Computed values

Within LAK, the calcium lead chloride Ca2PbCl6 (P-31m, #162) (+1.5% equibiaxial strain in (0001), other strain components zero) is found to have a calculated band gap of 4.51 eV.

Within HSE, NaP3O8 (C2/m, #12) (uniaxial strain ε = -1% along [001]) is found to have a calculated band gap of 6.81 eV.

the Ta-W-Mo compound TaW5Mo4 (P4/mmm, #123) (-1.5% biaxial strain parallel to (001)) was studied in PBEsol+DMFT, where its calculated band gap equals 0.00 eV.

Within HISS+SOC, β-WB (Cmcm, #63) (uniaxial strain ε = -0.8% along [010]) is found to have a calculated band gap of 0.00 eV. When unstrained WB (Cmcm) is measured, the band gap is 0 eV (a metal, no gap).

the calcium bismuth oxide Ca7Bi3O2 (I4/mmm, #139) was studied in HSEsol, where its calculated band gap equals 0.00 eV.

the cesium rubidium vanadium nitride CsRbV2N4 (F-43m, #216) (-3.6% equibiaxial strain in (001), other strain components zero) was studied in HSE12, where its calculated band gap equals 1.69 eV.

Within mTASK, Hf2Zr2S7Se (P3m1, #156) (uniaxial strain ε = -1% along [0001]) is found to have a calculated band gap of 1.31 eV.

Within r²SCAN, PtRhNiAl3 (I4/mmm) is found to have a calculated band gap of 0.00 eV.

the Cr-Au compound CrAu3 (Pm-3m, #221) (+2% biaxial strain parallel to (001)) was studied in HSE, where its calculated band gap equals 0.00 eV.

Within GGA-PBEsol, the lanthanum platinum phosphide La2PtP2 (P63/mmc, #194) (with the lattice vectors of La2PtAs2) is found to have a calculated band gap of 0.00 eV.

Within HSE, V2Nb2CN (P3m1, #156) is found to have a calculated band gap of 0.00 eV.

Within PBE0, CdGePSb (Cc) (P1 order with 67% unlike pairs) is found to have a calculated band gap of 1.38 eV.

Within HSE12, the Cu-Al compound Cu7Al (I4/mmm, #139) is found to have a calculated band gap of 0.00 eV.

Within evGW0@r2SCAN, orthorhombic perovskite SrSnO3 (Pnma, #62) (sheared by +5.4% between the [001] and [010] axes) is found to have a calculated band gap of 4.09 eV. Experimentally, unstrained SrSnO3 (perovskite, Pnma) has an optical gap of 4.06 eV.

Within HSE, Ge3Si4C3 (Cm, #8) is found to have a calculated band gap of 0.00 eV.

Within r²SCAN, Rh4NiCu (P3m1) is found to have a calculated band gap of 0.00 eV.

Within r²SCAN, CaSnZn2O4 (Pmm2) is found to have a calculated band gap of 1.75 eV.

Within HSE, the Ca-Pd-Bi compound CaPd6Bi (Amm2, #38) is found to have a calculated band gap of 0.00 eV.

C12H24MnN6O2S4 (P21/c, #14) (at 4 gigapascals) was studied in rVV10 (remark: doubtful: the cell isn't fully relaxed), where its calculated band gap equals 1.40 eV.

Within HSE, Mn2Fe3Al4 (P-3m1) (at 12 GPa) (remark: doubtful) is found to have a calculated band gap of 0.00 eV.

TaNi (Pm-3m) (on the lattice of TaCu) was studied in MS2, where its calculated band gap equals 0.00 eV.

the Ti-Al compound Ti3Al (P63/mmc, #194) (+0.5% biaxial strain parallel to (11-20)) was studied in HSE, where its calculated band gap equals 0.00 eV. In experiments on unstrained Ti3Al (P63/mmc), the band gap is 0 eV (metallic, no gap).

Within sX-LDA, In2AlN2As (P3m1) is found to have a calculated band gap of 0.00 eV.

the barium ruthenium iron oxide Ba2RuFeO6 (P4/mmm, #123) (P4/mmm ordered phase, 33% dissimilar pairs) was studied in HSE, where its calculated band gap equals 0.00 eV.